orthorhombic CuGeO₃ [No. 51] / MGGAC (remark: not the ground state) / magnetic moment per atom 0.2 Bohr magnetons per atom
tetragonal TiAlCo₂ intermetallic [No. 123] / AM05 / magnetic moment per atom 0.2 Bohr magnetons per atom; vs measured: TiAlCo2 (Fm-3m): saturation moment per atom = 0.185 μB
tetragonal Fe₂PtPd intermetallic [No. 123] / r²SCAN / magnetic moment per atom 1.8 Bohr magnetons per atom
cubic NbNiCo₄ intermetallic [No. 216] / HSEsol / magnetic moment per atom 1.1 Bohr magnetons per atom